When AlIn₅P₂As₄ (Pm) is calculated with PBE0, the computed band gap is 1.48 eV.
We ran r2SCAN on a 2D form of Sb₂Te₃ (+2% biaxial strain in its plane) and found that its energy relative to the unstrained cell is 6.354 meV/atom and its mean in-plane stress, positive in tension is 1.531 N/m.
Measurements on Si0.5Ge0.5 (alloy, amorphous) find an optical gap of 1.43 eV (film, hydrogenated a-Si,Ge:H, about 50 at.% Ge, magnetron sputtered, Tauc plot). When zinc-blende SiGe (F4̄3m) is calculated with r2SCAN, the computed band gap is 0.77 eV.
We ran LDA on In2GeSiO7 (Cm) (-2.25% biaxial strain in the (001) plane, other dimensions held) and found that its computed band gap is 2.62 eV.
We ran PBEsol on lead strontium titanium oxide (PbSrTi₂O₆) (P4mm) (+3% uniaxial strain along [110], other dimensions held) and found that its mean distance to the nearest neighbour is 2.064 Å, its shortest distance from O to its first shell of neighbours is 1.831 Å and its longest distance from O to its first shell of neighbours is 2.112 Å.
Measurements on unstrained SrRuO3 (Pnma) find a volume of 12.08 Å³/atom (diffraction). We ran SevenNet-0 (machine-learned potential) on SrRuO3 (I4/mcm) (-2.4% uniaxial strain along [100]) and found that its volume is 12.5 Å³/atom.
We ran PBE on niobium vanadium oxide (NbV₃O₈) (C222) and found that its density of states within about 0.4 eV of the Fermi level is 0.586 states/eV per atom, its spin polarisation near the Fermi level is 95.10 % and its largest spin moment on one atom is 1.282 μB.
When intermetallic Zr₄Co₂In₅ (P2/m) (+1.5% biaxial strain in the (001) plane) is calculated with PBE, the density of states within about 0.4 eV of the Fermi level is 0.553 states/eV per atom, the energy relative to the unstrained cell is 4.550 meV/atom and the mean in-plane stress, positive in tension is 2.257 GPa.